First-principles data

CdCoBr$_4$, 2D sheet, isotropic in-plane strain of +2% by DFT (PBEsol) → E$_{vac}$ − E$_{VBM}$ 6.16 eV
In8PAs7 in I-42m, -0.75% biaxial strain in the (110) plane by GFN1-xTB (tight binding) → energy relative to the unstrained structure 0.672 meV per atom, average of the two in-plane principal stresses (tension taken as positive) -0.521 GPa
Mn$_3$Pt in No. 194, +3% [1$\bar{1}$00] uniaxial strain by DFT (PBE) (remark: doubtful: it includes the strain energy of another functional's geometry) → energy relative to the unstrained structure -4.021 meV per atom
enargite-type Cu$_3$PS$_4$ by DFT (PBEsol) → cell parameter a 7.182 Å, unit cell dimension b 6.261 Å, unit-cell parameter c 6.011 Å, density 4.298 g/cc, avg. NN distance r$_{NN}$ 2.156 Å [experimental value: a = 7.282, b = 6.339, c = 6.075 Å (diffraction, on the paper's own axes)]
In$_5$BSbPAs$_4$ in No. 6 by DFT (PBE) → average distance from the B site to its 4 nearest neighbors 2.265 Å
ordered CuCl$_{0.75}$Br$_{0.25}$ in No. 156, +2.4% [1$\bar{1}$00] uniaxial strain by DFT (PBEsol) (remark: doubtful) → average transverse strain -0.955 %
GeSi$_4$C$_4$Sn in No. 44, -1% biaxial strain parallel to (001) by DFT (r2SCAN) → calculated band-gap energy 0.00 eV
GaP, -1% biaxial strain parallel to (110) by PW91 → minimum optical phonon frequency ω$_{min}$ at the Γ point (imaginary modes negative) 356.9 1/cm
FeCoNi$_2$B$_2$ in No. 42 by DFT (PBEsol) → density 8.258 g/cc, avg. NN distance r$_{NN}$ 2.105 Å, cell parameter a 4.160 Å, unit cell dimension b 7.038 Å, unit-cell parameter c 6.972 Å, average distance from the Fe site to its 15 nearest neighbors 2.445 Å
cubic perovskite PbGeO$_3$, +2% [001] uniaxial strain by PBEsol+D3 → energy relative to the unstrained structure 2.981 meV per atom, axial stress under uniaxial loading (tensile positive) 4.344 GPa
Ba2F2ClI in P4mm, +0.5% uniaxial strain along [110] by HSE06@PBE → calculated band-gap energy 5.50 eV
HfVN2 in P-3m1 by DFT (PBE) → V/N 10.7 Å3/atom